{"compound": "scandium selenide (Sc3Se5)", "space_group": "P2", "system": "no spin", "method": "r²SCAN+rVV10", "computed band gap [eV]": 0.76}
{"compound": "gallium niobium oxide (GaNbO2)", "space_group": "P21", "system": "no spin", "method": "DFT-r2SCAN", "computed band gap [eV]": 0.00}
{"compound": "NbGe2", "space_group": "P6222", "method": "DFT-r2SCAN", "computed band gap [eV]": 0.00, "experiment": "band gap = 0 eV (a metal, no gap)"}
{"compound": "magnesium vanadium oxide (Mg3VO4)", "space_group": "R-3m", "method": "DFT-r2SCAN", "computed band gap [eV]": 2.00}
{"compound": "Li5Fe4Co2As6", "space_group": "P2", "method": "DFT-r2SCAN", "computed band gap [eV]": 0.06}
{"compound": "FeSbO4", "space_group": "Cmmm", "method": "r²SCAN+U+rVV10", "computed band gap [eV]": 2.35}
{"compound": "Nb4TiTe2Se6", "space_group": "P63/mmc", "method": "DFT-r2SCAN", "computed band gap [eV]": 0.00}
{"compound": "sodium lithium hydride (Na4LiH5)", "space_group": "Immm", "method": "DFT-HSE06", "computed band gap [eV]": 4.85}
{"compound": "NbFeO2F4", "space_group": "Pc", "method": "r²SCAN+U+rVV10", "computed band gap [eV]": 3.17}
{"compound": "chromium vanadium telluride (CrVTe4)", "space_group": "P2/m", "method": "r²SCAN+rVV10", "computed band gap [eV]": 0.00}
{"compound": "potassium barium gadolinium oxide (K2BaGd2O5)", "space_group": "R3m", "method": "DFT-HSE06", "computed band gap [eV]": 4.31}
{"compound": "SiO7N2", "space_group": "P21", "method": "r²SCAN+rVV10", "computed band gap [eV]": 4.56}